{"compound": "tetragonal Ruddlesden-Popper Sr3Hf2O7", "space_group": "I4/mmm, no. 139", "system": "pressurized to 5 GPa", "method": "PET-MAD-S 1.6 (machine-learned potential)", "volume [Å³/atom]": 14.2}
{"compound": "monoclinic Ge4SSe3", "space_group": "Pm, no. 6", "method": "rev-vdW-DF2", "volume [Å³/atom]": 22.9}
{"compound": "trigonal InGa3S4", "space_group": "P3m1, no. 156", "system": "ε_[1-100] = -3%, uniaxial", "method": "DFT (LDA)", "volume [Å³/atom]": 21.2}
{"compound": "cubic PtCu3", "space_group": "Pm-3m, no. 221", "method": "revPBE", "volume [Å³/atom]": 13.2}
{"compound": "monoclinic NiAl4", "space_group": "C2/m, no. 12", "method": "PET-OMat-S (machine-learned potential)", "volume [Å³/atom]": 14.7}
{"compound": "cubic TlPbI3", "space_group": "Pm-3m, no. 221", "method": "DFT-PBEsol", "volume [Å³/atom]": 47.3, "experiment": "TlPbI3 (Cmcm): volume = 40.81 Å³/atom (diffraction)"}
{"compound": "Co3Ni3Cd2N2", "space_group": "P4mm", "method": "DFT-PBEsol", "volume [Å³/atom]": 10.9}
{"compound": "tetragonal TlNaI2", "space_group": "P4/mmm, no. 123", "method": "DFT-PBEsol", "volume [Å³/atom]": 33.6}